Simulation summary

We ran optB88-vdW on TiZr<sub>2</sub>SiO<sub>8</sub> (space group C2/m) and found that its volume is 11.2 Å³ per atom. We ran PBEsol on Al<sub>2</sub>AsSb (space group R3m) and found that its volume is 26.0 Å³ per atom. When PdPt<sub>2</sub>Ni<sub>12</sub> intermetallic (space group C2/m) is calculated with MACE-MPA-0 (machine-learned potential), the volume is 12.1 Å³ per atom. When Mg<sub>4</sub>SnSiO<sub>8</sub> (space group F-43m) is calculated with MACE-MPA-0+D3(BJ) (machine-learned potential), the volume is 10.6 Å³ per atom. When α-Sn is calculated with GFN1-xTB (tight binding), the volume is 34.4 Å³ per atom. As measured, it has a volume of 34.19 Å³/atom (diffraction). When ScGeSbSe<sub>4</sub> (space group Cm) is calculated with rev-vdW-DF2, the volume is 24.8 Å³ per atom. We ran PBE+D3(BJ) on BiSbSe3 (space group R3m) and found that its volume is 27.1 Å³ per atom. We ran PBE+D3(BJ) on CdZn<sub>4</sub>S<sub>3</sub>Te<sub>2</sub> (space group R3m) and found that its volume is 24.2 Å³ per atom. We ran MACE-MPA-0 (machine-learned potential) on the titanium tantalum ruthenium oxide Ti<sub>2</sub>TaRuO<sub>8</sub> (space group Immm) and found that its volume is 11.2 Å³ per atom. We ran PET-OMat-S (machine-learned potential) on Nb6AlIr (space group Pm-3) and found that its volume is 17.5 Å³ per atom. When CuHFCl (space group R3m) is calculated with r2SCAN+D3(BJ)-ATM, the volume is 16.9 Å³ per atom. We ran MACE-MPA-0 (machine-learned potential) on the indium gallium oxide InGaO<sub>3</sub> (space group R3m) and found that its volume is 12.0 Å³ per atom. In the lab, InGaO3 (P63/mmc) shows a volume of 11.42 Å³/atom (diffraction).